Calculated properties

| Formula | Symmetry | System | experiment | Theory | Remark | Result |
|---|---|---|---|---|---|---|
| antiperovskite La3InN | Pm-3m | - | - | PET-OMAD-S (machine-learned potential) | - | shear modulus (Hill average) 30.99 GPa; Young's modulus (Hill average) 80.44 GPa; elastic constant C11 124.5 GPa; elastic constant C12 37.23 GPa; elastic constant C44 24.57 GPa; Poisson's ratio (Hill average) 0.298 |
| CaInAlCl2F4 | C2 | - | - | LDA | - | mean electron mass 1.40 m_e |
| Na2KPO4 | I-42m | - | - | PBEsol | - | elastic constant C33 48.31 GPa; elastic constant C44 29.40 GPa; Poisson's ratio (Hill average) 0.291; longitudinal speed of sound in a polycrystal 5.457 km/s; transverse speed of sound in a polycrystal 2.961 km/s; elastic Debye temperature 408.9 K |
| ScInSe2 | P63/mmc | - | - | r2SCAN | - | energy of formation -1.4 eV/atom |
| AgCuSc2S4 | I-42m | - | - | SevenNet-l3i5 (machine-learned potential) | without LO-TO splitting | top optical phonon 295 cm-1 |
| Ti2PtS4Se2 | P3m1 | - | - | rVV10 | - | bulk modulus 42 GPa |
| ordered NiSn1.25Ge0.75 | P-43m | +0.8% [001] uniaxial strain | - | PBEsol | - | volume 18 Å³/atom |
| ordered In0.25Ga0.75N | Amm2 | ε_biax = -2% in the (001) plane | In0.25Ga0.75N (alloy, P63mc): band gap = 2.55 eV (film, 105 nm, 295 K, optical transmission) | HSE06 | - | calculated smallest direct gap 1.990 eV |